When B3N2P (I-4m2) is calculated with PBEsol, the Debye temperature (elastic) is 1449 K.
When CuRuWTi (P4mm) is calculated with PBEsol, the lowest ω_opt(Γ) (< 0 if imaginary) is 168.0 cm^-1, the phonon-limited in-plane resistivity ρab at 300 K is 14.63 uOhm cm, the c-axis ρe-ph at 300 K is 41.32 uOhm cm, the electron-phonon coupling parameter is 0.220 and the electronic mean free path at T = 300 K is 9.523 nm.
We ran r2SCAN on zinc-blende CdTe (F-43m) (+1.2% biaxial strain in the (001) plane) and found that its computed lowest direct bandgap is 1.089 eV. When unstrained CdTe (zincblende, F-43m) is measured, the band gap is 1.56 eV (300 K).
We ran PBEsol on ZnTe (F-43m) (biaxially strained by +1% in the (001) plane) and found that its electron effective mass m* is 0.08 mₑ. In the lab, unstrained ZnTe (F-43m) shows an electron mass of 0.13 m_e.
When MoGeSi (P4/nmm) is calculated with PBEsol (remark: without LO-TO splitting), the highest Γ-point phonon frequency is 400 cm^-1.
When Mg2Ni3N (R-3m) is calculated with r2SCAN, the bulk elastic modulus is 142 GPa.
When CSi7 (I-42m) is calculated with PBE0@PBE, the computed lowest direct bandgap is 1.569 eV.
When CaCuSb (P63/mmc) is calculated with PBE+rVV10L (remark: doubtful), the density of electronic states g(E) within roughly 0.2 eV on either side of the Fermi level is 0.090 states/eV per atom.
We ran PBEsol on c-BAs (biaxially strained by +1.6% in the (111) plane) and found that its volume per atom is 13.9 Å³/atom. Experimentally, unstrained BAs (F-43m) has a volume of 13.63 Å³/atom (diffraction).
We ran r2SCAN on B2NAs (P-4m2) (biaxially strained by +1% in the (001) plane) and found that its ΔE vs. the undeformed cell is 2.493 meV atom⁻¹ and its direction-averaged in-plane stress σip (positive for tension) is 4.351 GPa.
We ran PBEsol on L10 CuAu ((001)-plane biaxial strain: +1.5%, cell clamped out of plane) (remark: without LO-TO splitting) and found that its highest Γ-point phonon frequency is 189 cm^-1.
We ran PBE+SOC on L12 AgPt3 (remark: doubtful) and found that its density of electronic states g(E) within roughly 0.2 eV on either side of the Fermi level is 0.953 states/eV per atom.
We ran PBEsol on hcp La (P63/mmc) (under 8 GPa) and found that its product of resistivity and electron mean free path along the c direction is 5.281 10⁻¹⁶ Ω m².
When antifluorite Li2Se ((001)-plane biaxial strain: +1.5%, cell clamped out of plane) is calculated with PBE+SOC, the hole effective mass (harmonic mean over directions) is 0.570 mₑ.
We ran LDA (VWN) on rock salt SrTe ((001)-plane biaxial strain: +1.6%, cell clamped out of plane) and found that its computed lowest direct bandgap is 2.342 eV. In the lab, unstrained SrTe (Fm-3m) shows a smallest direct gap of 3.6 eV (optical spectroscopy).
We ran PBEsol on Co2AgTa (P4/mmm) (at the lattice parameters of TaRuCo2) and found that its average vF is 2.805 10⁵ m/s and its max. atomic spin moment ms is 0.000 Bohr magnetons.